Compound; Symmetry; Case; Method; Atomic volume [Å³/atom]; expt.
C6H3F3; C2/c; at 3 GPa; rVV10; 9.2; C6H3F3 (C2/c) at ambient pressure: volume 11.65 Å³/atom (233 K, diffraction)
Fe₅CoRh₂; I4/mmm; (001) plane strained biaxially by -2.25%; HISS; 12.7; -
Zr₅Ru₄Co; P4/mmm; pressurized to 3 GPa; DFT-r2SCAN; 16.8; -
AuCuO; P21/m; -; DFT-HSE06; 15.4; -
V4O9; Pnma; +0.5% uniaxial strain along [010]; MACE-MPA-0 (machine-learned potential); 12.3; unstrained V4O9 (Pnma): volume 11.76 Å³/atom (diffraction)
Ti6MnCo; Fmmm; -; DFT-r2SCAN; 15.0; -
CBrN; Pmmn; -; rVV10; 21.4; -
V4CrSi3; I4/mcm; -; DFT-PBEsol; 12.4; -
TiFe₃Al₂; P4/mmm; -; MS2; 12.2; -
La₂SnBr₂; R-3m; (0001) plane strained biaxially by +2%; HSE06+D3; 37.0; -
ordered Sr₀.₅Ca₀.₅IrIn₄; Pmm2; -; DFT-r2SCAN; 23.8; -
lead titanate; R3c; -; DFT-PBEsol; 12.3; PbTiO3 (P4mm): volume 12.62 Å³/atom (298 K, diffraction)
Sb₄Te₂S; R-3m; -; vdW-DF3-opt2; 30.0; -
ordered Sn₀.₂Ge₀.₂Si₀.₆; C2/m; -; GFN1-xTB (tight binding); 24.2; -
RhCo₃Ni₂; Amm2; -; DFT-PBEsol; 11.1; -
SnTaMoS₆; P3m1; pressurized to 4.5 GPa; rev-vdW-DF2; 18.2; -